| Crystal | Space group | Case | Functional | Remark | n | Birefringence | observed |
|---|---|---|---|---|---|---|---|
| orthorhombic lanthanum gallium oxide | - | using the r2SCAN-rVV10 relaxed structure | r²SCAN | of the electrons alone, at long wavelengths | 2.15 | 0.0377 | - |
| α-stannous sulfide | Pnma | - | GGA-PBEsol | of the electrons alone, at long wavelengths | 4.28 | 0.406 | SnS (Pnma): refractive index 3.6 (single crystal, doped, infrared reflectivity) |
| paraelectric antimony sulphoiodide | Pnma | using the r2SCAN-rVV10 relaxed structure | GGA-PBEsol | on the structure from r²SCAN+rVV10, of the electrons alone, at long wavelengths | 3.21 | 1.01 | SbSI (phase not stated): refractive index 3.2 (single crystal, middle principal value, typical value) |